DFT results

Q: What does r2SCAN+D3(BJ)-ATM give for GaMoO$_3$ (#15) (remark: not the ground state)?
A: The net magnetic moment is 0.60 μB per atom.

Task: estimate the DFT-HSE06 result for AgCuMn$_2$Se$_8$Sn$_2$Zn$_2$ (#5).
Answer: net magnetic moment 0.52 μB per atom

Task: estimate the DFT-PBEsol result for B$_8$Co$_3$Fe$_5$ (#8).
Answer: net magnetic moment 0.33 μB per atom

Q: What does DFT-r2SCAN give for MnCu2Al Heusler alloy (Fm-3m)?
A: The net magnetic moment is 0.92 μB per atom.
In the lab, it shows a saturation moment per atom of 1.03 μB (L2_1).

Q: What does AM05 give for VPt3 (P63/mmc)?
A: The net magnetic moment is 0.13 μB per atom.
As measured, VPt3 (Pm-3m) has a saturation moment per atom of 0.025 μB (4.2 K, high-field magnetization to 150 kOe).

Q: What does DFT-r2SCAN give for Cu$_2$PrSn$_2$ (#129)?
A: The net magnetic moment is 0.49 μB per atom.

Q: What does DFT (LDA) give for the (10$\bar{1}$0) facet of Ni$_3$Pt (#166) (slab thickness = 6.8 Å)?
A: The net magnetic moment is 0.60 μB per atom.

Q: What does DFT-r2SCAN give for the (010) facet of NiRh$_4$Zn (#12) (slab thickness = 3.9 Å)?
A: The net magnetic moment is 0.74 μB per atom.

Q: What does rMS-RPBEl give for the (111) facet of Br$_6$Cs$_2$U (#225) (slab thickness = 6.4 Å)?
A: The net magnetic moment is 0.22 μB per atom.

Q: What does DFT-HSE06 give for the (110) facet of Fe$_5$NiPdPt$_3$ (#99) (slab thickness = 7.5 Å)?
A: The net magnetic moment is 1.89 μB per atom.

Task: estimate the DFT-HSE06 result for the (010) facet of MoO$_5$V (#8) (slab thickness = 3.7 Å).
Answer: net magnetic moment 0.14 μB per atom

Q: What does DFT-PBEsol give for the (10$\bar{1}$1) facet of Co$_5$Ge$_3$ (#193) (slab thickness = 5.6 Å)?
A: The net magnetic moment is 0.51 μB per atom.

Task: estimate the HISS result for HoAgTe2 (P-421m).
Answer: net magnetic moment 1.00 μB per atom

Q: What does r2SCAN+rVV10 give for the (10$\bar{1}$0) facet of Ag$_2$Cl$_6$MnPb (#148) (slab thickness = 7.7 Å)?
A: The net magnetic moment is 0.50 μB per atom.

Task: estimate the DFT-r2SCAN result for CoMnRhSi (#216).
Answer: net magnetic moment 1.25 μB per atom

Q: What does DFT-r2SCAN give for the (101) facet of FeMn$_4$Ti$_5$ (#123) (slab thickness = 11.5 Å) (remark: doubtful)?
A: The net magnetic moment is 0.58 μB per atom.

Task: estimate the DFT-PBEsol result for CoMgO$_3$ (#148).
Answer: net magnetic moment 0.20 μB per atom

Task: estimate the DFT-r2SCAN result for the (010) facet of Ir$_5$Mn (#65) (slab thickness = 17.0 Å).
Answer: net magnetic moment 0.39 μB per atom

Task: estimate the DFT-PBEsol result for the (110) facet of Co$_5$Ga$_4$Ge (#123) (slab thickness = 8.0 Å).
Answer: net magnetic moment 0.00 μB per atom

Task: estimate the DFT-HSE06 result for the (100) facet of Fe$_4$MgSn$_6$ (#121) (slab thickness = 9.8 Å).
Answer: net magnetic moment 0.97 μB per atom

Q: What does BEEF-vdW give for AgMnZrS4 (Imma) (remark: not the ground state)?
A: The net magnetic moment is 0.57 μB per atom.

Q: What does DFT-PBEsol give for the (100) facet of Co$_2$NiPt (#139) (slab thickness = 7.2 Å)?
A: The net magnetic moment is 1.19 μB per atom.

Q: What does DFT-HSE06 give for the (100) facet of Co$_2$PdPt (#129) (slab thickness = 8.0 Å)?
A: The net magnetic moment is 1.29 μB per atom.

Q: What does DFT-PBEsol give for V3Co5 (Cmmm)?
A: The net magnetic moment is 0.02 μB per atom.